Simulation summary

## 1T-NbSe2 in P-3m1, at 8 GPa
rVV10 results
density of states within about 0.2 eV of the Fermi level: 0.543 states/eV per atom
mean Fermi velocity: 5.206 10⁵ m/s

## SrAgAsO₄ in No. 63
r2SCAN+D3(BJ)-ATM results
hole mass (harmonic mean over directions): 1.464 m_e

## CuSn₂ in No. 225
OFR2 results
remark: doubtful
density of states within about 0.2 eV of the Fermi level: 0.469 states/eV per atom
mean Fermi velocity: 10.96 10⁵ m/s

## CaGeAs2O8 in C2/m
DFT (r2SCAN) results
mean electron mass: 0.45 electron masses

## Ba2Au in Fm-3m
SevenNet-0 (machine-learned potential) results
longitudinal speed of sound in a polycrystal: 1.903 km/s
transverse speed of sound in a polycrystal: 0.878 km/s
elastic Debye temperature: 83.20 K

## YScRhNi in No. 216
SevenNet-l3i5 (machine-learned potential) results
energy of formation: -0.66 eV per atom

## Co₂NiAl₃ in No. 123
DFT (LDA) results
density of states within about 0.4 eV of the Fermi level: 0.546 states/eV per atom

## ZnTe in No. 181, uniaxially strained by -2.4% along [1-100], zero transverse strain
HSEsol results
calculated band gap: 1.43 eV
measured: unstrained ZnTe (phase not stated): band gap 2.25 eV (direct, mainly room-temperature values)

## CuIn₂PSe₂ in No. 119
BLYP+SOC results
energy of formation: -0.42 eV per atom

## AlB2-type TiB2 in P6/mmm, +2.4% biaxial strain in the (10-10) plane
HSEsol results
remark: without LO-TO splitting
top optical phonon: 934 cm⁻¹

## 4H hexagonal Ag, biaxially strained by +1% in the (0001) plane
EAM (force field) results
volume: 17.3 Å³ per atom
measured: unstrained Ag (P63/mmc): volume 18.04 Å³/atom (diffraction)

## MgPtPd₂ in No. 123
DFT-PBEsol results
density of states within about 0.2 eV of the Fermi level: 0.959 states/eV per atom
shear modulus (Hill average): 59.88 GPa
Young's modulus (Hill average): 160.8 GPa
elastic constant C11: 214.8 GPa
elastic constant C12: 138.8 GPa
elastic constant C13: 151.2 GPa

## YPd₂Ge₂ in No. 139, +0.5% [100] uniaxial strain
vdW-DF3-opt1 results
density of states within about 0.2 eV of the Fermi level: 0.514 states/eV per atom

## GaAlS₃ in No. 36
HSE06+D3(BJ) results
energy of formation: -1.14 eV per atom

## CaSiTeO₆ in No. 188
SevenNet-0 (machine-learned potential) results
volume: 12.3 Å³ per atom

## SiH in No. 166
HSE06+D3 results
calculated band gap: 2.87 eV

## Al3BN2As2 in Cm
PET-OMat-S (machine-learned potential) results
energy of formation: -0.54 eV per atom

## HfGeO₄ in No. 88, -1.2% [100] uniaxial strain
hybrid DFT (HSE06) results
calculated smallest direct gap: 6.357 eV

## A15 Ta₃Au in No. 223
DFT (LDA) results
density of states within about 0.2 eV of the Fermi level: 1.444 states/eV per atom

## La₂InSi in No. 225
SevenNet-0 (machine-learned potential) results
remark: without LO-TO splitting
top optical phonon: 122 cm⁻¹

## MgZnO₂ in No. 187
CAM-B3LYP results
calculated band gap: 6.06 eV
measured: MgZnO2 (alloy, P63mc): band gap 4.5 eV (film)

## GeSn₆C in No. 156, biaxially strained by +2.4% in the (0001) plane
DFT (r2SCAN) results
volume: 29.7 Å³ per atom

## SrHg₃Ga in No. 107, -1.5% [100] uniaxial strain
DFT (r2SCAN) results
density of states within about 0.2 eV of the Fermi level: 0.408 states/eV per atom
energy relative to the unstrained cell: 0.689 meV/atom
uniaxial stress, positive in tension: -0.600 GPa

## KFeF₆ in No. 166
hybrid DFT (HSE06) results
largest spin moment on one atom: 2.619 μB